{"compound": "SnGe3C2", "space_group": "Cm", "method": "DFT (PBEsol)", "V/N [Å3/atom]": 16.3}
{"compound": "CuAl", "space_group": "Pm-3m", "system": "+2.4% biaxial strain in the (001) plane", "method": "EAM (force field)", "V/N [Å3/atom]": 11.8, "expt.": "unstrained CuAl (C2/m): volume 14.03 Å³/atom (diffraction)"}